{"compound": "Nb3N5", "space_group": "C2/m, No. 12", "system": "ISPIN = 1", "method": "r²SCAN", "ΔH_f [eV atom⁻¹]": -1.00}
{"compound": "TiRu2P3", "space_group": "P2_12_12_1, No. 19", "method": "r²SCAN+rVV10", "ΔH_f [eV atom⁻¹]": -0.81}
{"compound": "FeOCl", "space_group": "Pmmn", "method": "r²SCAN+U", "ΔH_f [eV atom⁻¹]": -1.42, "observed": "formation enthalpy = -1.42 eV/atom (powder, 298.15 K, HCl solution calorimetry)"}
{"compound": "Ni3GeO5", "space_group": "P-1, No. 2", "method": "r²SCAN+U", "ΔH_f [eV atom⁻¹]": -1.47}